Calculations on SnSi₄C₃Ge₂ in R3m, rhombohedral with r2SCAN yield a theoretical band gap Eg of 0.00 eV.
Calculations on a RbCuBr₃(010) slab in Pbcn, orthorhombic (t_film = 6.1 Å) with PBEsol (remark: not the ground state) yield a magnetization M of 0.19 Bohr magnetons per atom.
Calculations on the (110) surface of CsRb in Pm-3m (12.2 Å film) with LDA yield a density of states N(E) averaged over approximately EF ± 0.2 eV of 0.781 states/eV per atom.
With r2SCAN, we obtain for a TiNiAl₂(100) slab in I4/mmm, tetragonal (t_film = 6.5 Å) (remark: doubtful: it includes the strain energy of another functional's geometry) a γ_surf of 1.48 J/m2.
Calculations on an YSc₄N₅(100) slab in C2/m, monoclinic (t_film = 9.4 Å) with PBE yield an ionization potential (IP) of 3.77 eV.
With vdW-DF-cx, we obtain for VCrSe₂ in P3̄m1, trigonal (remark: not the ground state) a magnetization M of 1.31 Bohr magnetons per atom.
With AM05, we obtain for the (11-20) surface of MgZnO2 in R3m (6.4 Å film) a theoretical band gap Eg of 2.23 eV. Measurements on Mg0.5Zn0.5O (alloy) find a band gap of 4.5 eV (film).
With PBEsol, we obtain for Si₃C in P3m1, trigonal an a-axis length of 3.368 Å and a c-axis length of 5.903 Å.
With r²SCAN+D3(BJ), we obtain for a 2D form of H₄CdZnO₄ in P2/m, monoclinic (number of layers: 1) an ionization potential (IP) of 4.31 eV.
With MACE-MPA-0 (machine-learned potential), we obtain for a LuY(101̄0) slab in R3̄m, rhombohedral (t_film = 4.0 Å) a γ_surf of 0.97 J/m2.
With r2SCAN, we obtain for a TlYS₂(112̄0) slab in R3̄m, rhombohedral (t_film = 5.9 Å) a γ_surf of 0.83 J/m2.
Calculations on SnGeSi14 in Cm with PBEsol yield a mean Ge–neighbor distance (4 nearest neighbors) of 2.403 Å and a mean Sn–neighbor distance (4 nearest neighbors) of 2.521 Å.
With PBE, we obtain for ordered Cd₀.₅Zn₀.₅Se in P3m1, trigonal a theoretical minimum direct band gap of 0.620 eV. When Cd0.5Zn0.5Se (alloy, F-43m) is measured, the band gap is 2.1 eV (experimental value quoted from Adachi's 2009 compilation).
Calculations on a Cd₂Hg₃SeTe₄(100) slab in Imm2, orthorhombic (t_film = 4.6 Å) with PBE yield a theoretical band gap Eg of 1.65 eV.
Calculations on Ti₃W₃Al₂C₄ in P3̄m1, trigonal with PBE yield a formation enthalpy of -0.51 eV atom⁻¹.
With r2SCAN, we obtain for ScSi₂NbO₈ in I4̄m2, tetragonal an a-axis length of 6.495 Å and a c-axis length of 5.921 Å.
Calculations on Cu6GaSn in P-6m2 with WC yield a density of states N(E) averaged over approximately EF ± 0.4 eV of 0.273 states/eV per atom.
Calculations on an Ag substitutional on Si in GeSi₂O₆ in C2, monoclinic (1 out of 8) with PBE yield a total spin moment ms of the cell of 1 μB and a largest atomic spin magnetic moment of 0.205 μB.
With PET-OMat-S (machine-learned potential), we obtain for a neutral Se vacancy (next to 3 In) in ordered In₀.₅Ga₀.₅Se in R3m, rhombohedral (-1.6% biaxial strain in the (0001) plane of the ordered structure, 28-atom supercell, referenced to the pure elements) (remark: doubtful: it includes the strain energy of another functional's geometry) a formation energy of 1.19 eV.
With PBE, we obtain for B₂NP in P3m1, trigonal a theoretical minimum direct band gap of 0.920 eV.
Calculations on a neutral Ta vacancy in BaTaS₃ in P6₃/mmc, hexagonal (30-atom simulation cell, with respect to the elemental phases) with PET-MAD-S 1.6 (machine-learned potential) yield a formation energy of 1.80 eV.
Calculations on Se substituting for S in demicheleite-(Br) (BiSBr) in Pnma (1 in 8) with PBE+D3(BJ) yield a substitution energy of 0.25 eV.
With r2SCAN, we obtain for a neutral Al vacancy in AlTaO₄ (aluminum tantalate) in C2/m, monoclinic (36 atoms/cell) a mean outward NN displacement Δr around the defect of 0.152 Å and a largest atomic shift in the host crystal of 0.437 Å.
With LDA, we obtain for Ga substituting for Si (site 3 of 5) in SnSi5C4Ge2 in P3m1 (20% Ga) a density of states N(E) averaged over approximately EF ± 0.4 eV of 0.114 states/eV per atom.